Formula, Symmetry, System, experiment, Method, Remark, Result
scheelite-type YAsO4, I41/a, -, "YAsO4 (I41/amd): highest zone-centre phonon = 888 cm⁻¹ (powder, Raman)", HSE06, without LO-TO splitting, highest zone-center phonon 846 cm-1
RbNa2H3, Immm, -0.75% uniaxial strain along [001], -, PBEsol, -, "energy relative to the unstrained cell 0.102 meV/atom; uniaxial stress, positive in tension -0.244 GPa"
PdCo8, I4/mmm, -, -, PBEsol, -, volume 11.0 Å³/atom
InGa2P2As, I-4m2, +3.6% biaxial strain in the (001) plane, -, BEEF-vdW, -, volume 24.8 Å³/atom
BaCaRh2Ge2, P4mm, -, -, MS1, doubtful: it includes the strain energy of another functional's geometry, formation energy -0.76 eV/atom
CaCdO2, P4/mmm, -, -, AFQMC, -, cohesive energy 4.373 eV/atom
In2Ga4PAs5, Pmm2, -3.6% uniaxial strain along [001], -, SevenNet-l3i5+D3(BJ) (machine-learned potential), -, lowest optical phonon at the zone centre (negative if imaginary) 48.96 cm⁻¹
FeB-type TiSi, Pnma, -, -, HSE06, -, lowest optical phonon at the zone centre (negative if imaginary) 177.2 cm⁻¹
Pd2PtAl, P4/mmm, -, -, LDA, -, lowest optical phonon at the zone centre (negative if imaginary) 107.9 cm⁻¹
Na2BaSiTe4, I-42m, on the lattice of Na2BaSiSe4, -, r²SCAN, -, lowest optical phonon at the zone centre (negative if imaginary) -25.34 cm⁻¹
Cu2CdIn2Se3S2, Cm, -, -, PET-OMAD-S (machine-learned potential), -, volume 23.4 Å³/atom
ScCu2NiB, P4/mmm, -, -, SevenNet-0 (machine-learned potential), -, bulk modulus 166 GPa
KTlS, P3m1, -, -, PBEsol, -, electron effective mass 0.28 m_e
V2W, I4/mmm, -, -, MACE-MPA-0 (machine-learned potential), -, lowest optical phonon at the zone centre (negative if imaginary) 175.9 cm⁻¹
PbCd2ZnSe4, Pm, -1.2% biaxial strain in the (001) plane, -, DD-RSH-CAM, -, calculated band gap 1.70 eV
BeO, Pm-3n, -, BeO (P63mc): volume = 6.90 Å³/atom (diffraction), PET-OMAD-S (machine-learned potential), -, volume 8.4 Å³/atom
VAuGa, P-62m, on the lattice of VIrGa, -, LDA, -, magnetic moment 0.00 μB/atom
Mg5Pd, P-62m, -, -, r²SCAN, -, density of states within about 0.2 eV of the Fermi level 0.360 states/eV per atom
SrLiZn2Ga, Imm2, -, -, r2SCAN+SOC, -, calculated band gap 0.00 eV
GeSi3C3Sn, Cm, -, -, HSEsol, -, volume 13.6 Å³/atom
AgPdSn2, P4/mmm, -, -, r2SCAN+SOC, -, volume 20.5 Å³/atom
ScTi2Al4, I4/mmm, -, -, PBEsol+DMFT, -, largest lasting moment of a d shell in the paramagnet 0.325 μB; largest instantaneous moment of a d shell 1.685 μB; mass enhancement of the quasiparticles 1.199
ZrNiCuAl, F-43m, -0.75% biaxial strain in the (001) plane, -, rev-vdW-DF2, -, "density of states within about 0.2 eV of the Fermi level 0.449 states/eV per atom; mean Fermi velocity 3.735 10⁵ m/s; energy relative to the unstrained cell 0.746 meV/atom; mean in-plane stress, positive in tension -1.141 GPa"
MgCd4Te5, I-4m2, -2% biaxial strain in the (001) plane, -, HSE06, -, lattice constant a 4.537 Å; lattice constant c 33.51 Å; density 5.353 g/cm³; mean distance to the nearest neighbour 2.816 Å; shortest distance from Te to its first shell of neighbours 2.789 Å; longest distance from Te to its first shell of neighbours 2.831 Å
Cu2Si, R-3m, -, -, HISS, -, density of states within about 0.2 eV of the Fermi level 0.173 states/eV per atom
GaAlN2, Pmc21, -, -, vdW-DF, -, calculated band gap 3.32 eV
SbAlF6, R-3, on the lattice of IrAlF6, -, PET-OMat-S (machine-learned potential), without LO-TO splitting, highest zone-center phonon 594 cm-1
Ti2ZnGa3, R-3m, -, -, HSE06, doubtful: it includes the strain energy of another functional's geometry, formation energy -0.34 eV/atom
Hf2Si, I4/mcm, -, -, PBEsol, -, lowest optical phonon at the zone centre (negative if imaginary) 108.8 cm⁻¹
ZrGe, Cmcm, +1.5% biaxial strain in the (001) plane, -, SCAN, -, "density of states within about 0.2 eV of the Fermi level 0.319 states/eV per atom; mean Fermi velocity 4.653 10⁵ m/s; energy relative to the unstrained cell 5.788 meV/atom; mean in-plane stress, positive in tension 3.267 GPa"
rutile SnO2, P42/mnm, -1% biaxial strain in the (110) plane, unstrained SnO2 (P42/mnm): volume = 11.91 Å³/atom (diffraction), rigid-ion Morse (force field), -, volume 11.8 Å³/atom
Ti3W5, C2, -, -, r²SCAN, -, calculated band gap 0.00 eV